{"compound": "Mo3VSe3Te5", "space_group": "No. 156", "method": "MS1", "magnetic moment [μB per atom]": 0.08}
{"compound": "UAsTe", "space_group": "No. 129", "system": "biaxial ε∥ = +4.5%, (001) plane", "method": "AM05+SOC", "magnetic moment [μB per atom]": 0.55, "experiment": "unstrained UAsTe (I4/mmm): saturation moment per atom 0.43 μB (magnetization)"}
{"compound": "Rh4AuCd3", "space_group": "No. 123", "method": "PET-OMat-S (machine-learned potential)", "C44 [GPa]": 95.44, "Poisson's ratio (Voigt–Reuss–Hill average)": 0.379, "isotropic aggregate VP [km s⁻¹]": 4.073, "transverse acoustic velocity vT in polycrystalline form [km s⁻¹]": 1.796, "Debye temperature derived from elastic moduli [K]": 236.1}
{"compound": "NbMoSe4", "space_group": "Cmm2", "method": "PET-MAD-S 1.6 (machine-learned potential)", "remark": "doubtful: it includes the strain energy of another functional's geometry", "enthalpy of formation [eV/atom]": -0.87}
{"compound": "Co2Al5", "space_group": "R-3m", "system": "spins alternating (11-20) planes", "method": "GGA-PBEsol", "magnetic moment [μB per atom]": 0.00}
{"compound": "Ti5Co6Cu", "space_group": "Immm", "method": "HSE", "enthalpy of formation [eV/atom]": -0.09}
{"compound": "ordered In0.1Ga0.1Al0.8As0.4P0.6", "space_group": "No. 6", "system": "biaxial ε∥ = +1.5%, (001) plane", "method": "GFN1-xTB (tight binding)", "energy difference ΔE with respect to the unstrained lattice [meV/atom]": 3.846, "average in-plane stress (σxx + σyy)/2 (tensile > 0) [GPa]": 1.868}
{"compound": "magnesium metasilicate post-perovskite", "space_group": "No. 63", "system": "uniaxial [100] strain of +2.4%", "method": "GGA-PBEsol", "remark": "doubtful", "directional harmonic mean hole mass ⟨1/mh*⟩⁻¹ [m0]": 1.542}
{"compound": "ordered AlP0.125As0.375Sb0.5", "space_group": "No. 5", "system": "uniaxial [010] strain of -0.75%", "method": "MACE-MPA-0 (machine-learned potential)", "atomic volume [Å³ per atom]": 25.8}
{"compound": "ramsdellite titanium dioxide", "space_group": "No. 62", "method": "GGA-PBEsol", "atomic volume [Å³ per atom]": 11.3, "experiment": "volume 11.43 Å³/atom (diffraction)"}
{"compound": "Ba3SiS", "space_group": "No. 74", "method": "SG4", "transverse acoustic velocity vT in polycrystalline form [km s⁻¹]": 1.577, "Debye temperature derived from elastic moduli [K]": 156.1}
{"compound": "ordered Mg0.125Cd0.875S0.625Se0.375", "space_group": "No. 156", "method": "HSE", "calculated minimum direct energy gap [eV]": 1.796}
{"compound": "C26H16Se2", "space_group": "No. 13", "method": "r2SCAN+D3(BJ)", "mean distance between the selenium site and the 2 closest atoms [Å]": 1.883}
{"compound": "In3Al2P2N2As", "space_group": "No. 6", "method": "r²SCAN", "enthalpy of formation [eV/atom]": -0.35}
{"compound": "AuCu4In3", "space_group": "No. 156", "method": "GGA-PBEsol", "atomic volume [Å³ per atom]": 16.8}
{"compound": "In5AlP4Sb2", "space_group": "No. 6", "method": "GGA-PBEsol", "atomic volume [Å³ per atom]": 27.4}